In experiments on unstrained TlCl (Pm-3m), the static permittivity is 31.9 (dielectric measurement at 2 MHz). DFT (PBEsol) gives rock-salt TlCl (Fm-3m) (-1% isotropic strain within the (110) plane) an ε(0) of 19.2.
As measured, C4H10O (P1) has a = 5.101, b = 5.531, c = 9.032 Å (110 K, powder X-ray diffraction, on the paper's own axes). rVV10 predicts that C4H10O (P1) (remark: doubtful) has a b-axis length of 5.443 Å and a c-axis lattice parameter of 8.720 Å.
r2SCAN meta-GGA predicts that monoclinic Cd4Sn4S2Te5Se (P2/m) has a D_calc of 6.446 g/cm^3, a mean distance to the closest neighbouring atom of 2.965 Å, an a-axis lattice constant of 7.382 Å, a b-axis length of 4.275 Å, a c-axis lattice parameter of 14.14 Å and a β (conventional cell) of 100.0 °.
r2SCAN+D3(BJ) gives monoclinic ZrTeSe4 (C2/m) an orientationally averaged effective hole mass (harmonic average) of 0.178 m₀, a shear modulus (VRH average) of 21.40 GPa, a polycrystalline Young's modulus (Hill) of 52.42 GPa and an isotropic Poisson ratio (VRH) of 0.225.
HSE06+D3 gives triclinic ICl3 (P-1) a computed E_g of 2.92 eV.
DFT (PBEsol) predicts that cubic K2ZrPoO6 (Fm-3m) has a K_0 of 143 GPa.
MACE-MPA-0 (machine-learned potential) predicts that tetragonal Hg2SnGeP4 (I-4) has a K_0 of 66 GPa.
r2SCAN meta-GGA predicts that monoclinic Ag10Te4SeS (C2) (at 1.5 GPa) has a longest Te–neighbour distance in the first coordination sphere of 3.110 Å and a volume change of -4.131 %.